Computed values

rock-salt LiBr [Fm-3m] by PBEsol → mean atomic volume 19.8 Å3/atom [experiment: volume 20.81 Å³/atom (diffraction)]
TiMoS₂Te₂ [P3m1, trigonal] by r2SCAN+D3(BJ) → mean atomic volume 22.2 Å3/atom
bcc tungsten by rev-vdW-DF2 → mean atomic volume 15.9 Å3/atom [experiment: volume 15.85 Å³/atom (298 K, diffraction)]
GdZr2F11 [Ibam] by PBE+U → mean atomic volume 15.3 Å3/atom